First-principles data

HSE06 run on V₅S₈ in C2/m, La_V (site 3 of 3), substituted fraction x = 1/10 (remark: doubtful: the cells may be in different spin or electronic states, so their differences needn't come from the stated change) finished: substitutional energy = -2.8 eV
OFR2 run on Mg₂CdS₂Se in Cmc2₁ finished: theoretical lowest direct band-gap energy E_dir = 2.495 eV
HSE06 run on Ba₂SrAg₆ in P3̄1m, neutral Cᵢ, 27-atom supercell, referenced to the pure elements (remark: doubtful: it includes the strain energy of another functional's geometry) finished: E_f = 3.8 eV
MACE-MPA-0 (machine-learned potential) run on V₃Cr₅ in Im3̄m finished: arithmetic mean of the Voigt and Reuss shear moduli = 98.82 GPa, Young's modulus E in the Hill approximation = 260.9 GPa, C11 = 457.9 GPa, C12 = 133.1 GPa, C44 = 70.02 GPa, highest zone-center phonon frequency of the computed cell = 335.2 cm^-1
HSEsol+SOC run on Heusler TaNi₂Al finished: theoretical electronic band gap = 0.0 eV; vs experiment: band gap = 0 eV (Heusler, a metal, no gap)
PBEsol run on cobaltite (CoAsS), Te_As, substituted fraction x = 1/8 (remark: doubtful) finished: total spin moment ms of the cell = 0.374 μB, maximum local spin moment = 0.055 μB
BEEF-vdW run on La2Au3Al4Ge in P-4m2, neutral Ge interstitial, 30-atom cell finished: density of electronic states g(E) within roughly 0.4 eV on either side of the Fermi level = 0.335 states/eV per atom
r2SCAN run on MoFeGa in P6̄2m, neutral V_Fe (next to 2 Fe, 6 Ga and 3 Mo), 27-atom supercell (remark: doubtful) finished: density of electronic states g(E) within roughly 0.4 eV on either side of the Fermi level = 0.572 states/eV per atom, spin polarisation of the electronic states near the Fermi level = 0.14 %, total spin moment ms of the cell = 6.685 μB, maximum local spin moment = 2.105 μB
PBEsol run on NbPdGa in I4mm, (110) slab, 6.1 Å slab finished: density of electronic states g(E) within roughly 0.2 eV on either side of the Fermi level = 0.592 states/eV per atom
PBEsol run on ZnSnBi₂ in I4̄2d, (110) slab, 4.6 Å slab finished: electron affinity (EA) = 4.1 eV
r2SCAN run on Ba₂O in P4/nmm finished: volume per atom = 42 A^3/atom
rVV10 run on HfZr₃S₈ in P2/m (remark: doubtful) finished: average electron effective mass = 0.66 m0
r2SCAN run on YCuSi in P6̄m2, (112̄0) slab, 4.1 Å slab finished: ⟨dNN⟩ = 2.474 Å, slab thickness d between the centres of the outermost atoms = 2.059 Å, shortest interatomic distance = 2.279 Å
LC-ωPBE run on 3R-AgInO₂, vanadium incorporated on the silver sublattice, substituted fraction x = 1/13 finished: total spin moment ms of the cell = 2 μB, maximum local spin moment = 1.888 μB
r2SCAN run on Zr₄GaSnC₂ in P6̄m2 finished: volume per atom = 18 A^3/atom
HSE06 run on SrTiO₃ in R3̄c, Ba_Sr, substituted fraction x = 1/8 (remark: doubtful) finished: theoretical width of the largest electronic gap close to EF = 3.331 eV, theoretical energy gap between occupied and unoccupied states = 3.331 eV; vs experiment: undoped SrTiO3 (perovskite, Pm-3m): band gap = 3.3 eV
LDA run on LaBrI₂ in Cmcm, sheet, 1-layer slab finished: VBM depth below vacuum = 6.4 eV
PET-OMat-S (machine-learned potential) run on TaCuZn₂ in P4mm (remark: without LO-TO splitting) finished: highest Γ-point phonon frequency = 203 cm^-1
HSE12s+SOC run on CrB-type YGe, (110) slab, 7.9 Å slab (remark: doubtful: it includes the strain energy of another functional's geometry) finished: γ_surf = 1.6 J/m^2
HISS run on MnFeB2 in Amm2, (010) surface, 8.7 Å film finished: magnetic moment per atom = 1.4 μB/atom
PBEsol run on Zr₆AlTe₂ in P31m, neutral Zr_Te, 27-atom supercell finished: density of electronic states g(E) within roughly 0.4 eV on either side of the Fermi level = 0.783 states/eV per atom
r2SCAN run on IrCo in P3̄m1, (101̄0) slab, 9.2 Å slab finished: magnetic moment per atom = 1.1 μB/atom
r2SCAN+SOC run on Ti₅Sn₃ in P6₃/mcm, Pb_Sn, substituted fraction x = 1/12 finished: density of electronic states g(E) within roughly 0.4 eV on either side of the Fermi level = 0.841 states/eV per atom
PBEsol run on Y₄GaTeSe₂ in P2/m, Sn_Ga, substituted fraction x = 1/4 finished: substitutional energy = -0.3 eV
PBEsol run on Pb4SnSe2Te3 in Imm2, (010) surface, 6.3 Å film finished: γ_surf = 0.2 J/m^2
r2SCAN+rVV10 run on CaCo2P2 in I4/mmm, (100) surface, 7.6 Å film (remark: doubtful: it includes the strain energy of another functional's geometry) finished: γ_surf = 1.7 J/m^2
r2SCAN run on Ga₅N₃Se₂S in Pmm2 finished: theoretical electronic band gap = 0.0 eV
HSE06 run on NbMoN2 in Pmma, neutral N interstitial, 32-atom cell finished: density of electronic states g(E) within roughly 0.4 eV on either side of the Fermi level = 0.294 states/eV per atom
PET-OMat-S (machine-learned potential) run on CaPd2InGa in P4/nmm, (100) surface, 8.7 Å film finished: γ_surf = 0.8 J/m^2
SevenNet-l3i5 (machine-learned potential) run on Ti₂Nb₃Ru₅ in C2/m finished: arithmetic mean of the Voigt and Reuss shear moduli = 34.40 GPa, Young's modulus E in the Hill approximation = 98.22 GPa, Poisson's ratio (Voigt–Reuss–Hill average) = 0.427, longitudinal sound velocity vl (polycrystalline) = 5.371 km/s, transverse elastic wave velocity in the polycrystal = 1.912 km/s, Debye characteristic temperature from elastic data = 259.3 K
rev-vdW-DF2 run on Ti₂Rh in I4/mmm, Lu_Ti, substituted fraction x = 1/18 finished: density of electronic states g(E) within roughly 0.4 eV on either side of the Fermi level = 0.735 states/eV per atom
PBEsol run on PdNiGe in P-62m finished: density of electronic states g(E) within roughly 0.2 eV on either side of the Fermi level = 0.284 states/eV per atom, arithmetic mean of the Voigt and Reuss shear moduli = 51.48 GPa, Young's modulus E in the Hill approximation = 141.6 GPa, C11 = 251.1 GPa, C12 = 138.2 GPa, C13 = 179.1 GPa